According to G₀W₀@r2SCAN, plus r2SCAN's shift by spin-orbit coupling, cubic BSb [F-43m] (geometry: r2SCAN) has a computed bandgap of 1.22 eV.

At the B3LYP level, FeSi-type OsSi [P213] shows a computed bandgap of 1.48 eV. As measured, it has a band gap of 0.34 eV (cubic).

According to r2SCANh, α-Cs3Sb2Cl9 [P321] has a computed bandgap of 3.03 eV. As measured, it has an optical gap of 2.96 eV (powder, diffuse reflectance).

According to PBE0, Tl2CdSnSe4 [I-42m] (on the r2SCAN+rVV10 structure) has a computed bandgap of 1.72 eV. Experiment gives it a band gap of 1.39 eV (optical).